We ran DFT (PBEsol) on N substituting for O (4-fold site) in hexagonal La2O3 (P-3m1) (1 in 18) and found that its M_tot per cell is 1 μ_B and its largest atomic spin magnetic moment is 0.437 μ_B.
When a (11-20)-oriented surface of trigonal Pb3SSeTe (P3m1) (6.6 Å film) is calculated with DFT (r2SCAN), the electron affinity (EA) is 3.92 eV.
When tetragonal ordered W0.875Mo0.125 (P-4m2) is calculated with DFT (PBE), the density of states within about 0.4 eV of the Fermi energy is 0.469 states/eV per atom.
When Sn_In in hexagonal InAlS3 (P63/mmc) (12.5% Sn) is calculated with DFT (PBE), the calculated gap between the highest occupied and lowest unoccupied levels is 0.000 eV.
When a free-standing 2D crystal of 4H-SnS2 (5 layers) is calculated with revPBE+D3(BJ), the cleavage energy is 0.60 J m⁻².
We ran DFT (PBE) on tetragonal ordered FeS0.5Se0.5 (P4mm) (remark: doubtful) and found that its density of states within about 0.2 eV of the Fermi energy is 0.628 states/eV per atom and its mean magnitude of the group velocity on the Fermi surface is 2.826 10⁵ m/s.
We ran DFT (r2SCAN) on a (0001)-oriented surface of D019 WIr3 (P63/mmc) (8.8 Å film) and found that its work function Φ is 5.38 eV.
We ran DFT (PBE) on a (110)-oriented surface of rutile TiO2 (P42/mnm) (9.7 Å film) and found that its valence band maximum below the vacuum level is 7.38 eV. As measured, it has an ionisation energy of 7.67 eV (single crystal, (110) face, UPS work function plus XPS valence-band edge).
We ran DFT (r2SCAN) on orthorhombic ordered Ta0.25Nb0.75Ru (Cmmm) and found that its density of states within about 0.2 eV of the Fermi energy is 0.755 states/eV per atom.
When a (10-10)-oriented surface of rhombohedral ZrTaC2 (R-3m) (5.6 Å film) is calculated with DFT (PBE), the density of states within about 0.2 eV of the Fermi energy is 0.561 states/eV per atom.
When monoclinic ordered Sc0.25In0.5Al0.25N (Cm) is calculated with PET-OMAD-S+D3(BJ) (machine-learned potential), the lowest optical-branch frequency at the BZ center (negative for an imaginary mode) is 90.19 cm⁻¹.
We ran DFT (PBE) on a (001)-oriented surface of tetragonal NaLuO2 (I41/amd) (5.0 Å film) and found that its valence band maximum below the vacuum level is 4.58 eV.
We ran DFT (PBE) on P_C in rhombohedral Ca2Si3C (R32) (1 in 4) and found that its unit cell dimension a is 8.502 angstrom, its lattice parameter c is 10.83 angstrom, its ⟨dNN⟩ (dopant site, 3-fold coordination) is 2.431 angstrom and its volume change per atom is 5.013 %.
When rhombohedral ordered Cs6OBr2.5Cl1.5 (R32) is calculated with HSE06@PBE, the calculated VBM–CBM gap is 3.59 eV.
We ran DFT (LDA) on Al_Sn in cubic Mg2Sn (1 in 8) and found that its density of states within about 0.4 eV of the Fermi energy is 0.173 states/eV per atom.
We ran r2SCAN+rVV10 on P_Se in trigonal ordered PtSSe0.5Te0.5 (P3m1) (1 in 4) and found that its density of states within about 0.4 eV of the Fermi energy is 0.200 states/eV per atom.
When a (11-20)-oriented surface of trigonal ordered Si0.5Ge0.25Sn0.25 (P3m1) (4.1 Å film, hydrogen-capped) is calculated with DFT (PBE), the z_max − z_min of the non-H nuclei in the slab is 2.145 angstrom and the closest contact distance among atoms other than hydrogen is 2.406 angstrom.
We ran PET-OMat-S (machine-learned potential) on a (11-20)-oriented surface of hexagonal LaY2 (P-6m2) (7.2 Å film) and found that its surface energy γ is 0.81 J m⁻².
When a (001)-oriented surface of rocksalt ZrN (Fm-3m) (11.4 Å film) is calculated with DFT (PBEsol), the surface energy γ is 1.58 J m⁻².
When Au is calculated with SevenNet-0 (machine-learned potential), the cell volume per atom is 18.1 A^3/atom. Experimentally, it has a volume of 16.88 Å³/atom (293 K, diffraction).
We ran DFT (PBE) on the (11-20) surface of PbHCl (P63/mmc) (7.8 Å film) and found that its valence band maximum below the vacuum level is 4.35 eV.
We ran rev-vdW-DF2 on a free-standing 2D crystal of monoclinic CoC2N2S2 (C2/m) (2 layers) and found that its work function Φ is 4.82 eV.
When a free-standing 2D crystal of rhombohedral ScGeBiTe4 (R3m) (1 layer) is calculated with rev-vdW-DF2 (remark: doubtful), the electron affinity (EA) is 3.86 eV.
When a (100)-oriented surface of orthorhombic HfSnO4 (Cmmm) (13.4 Å film) is calculated with DFT (PBE), the valence band maximum below the vacuum level is 7.47 eV.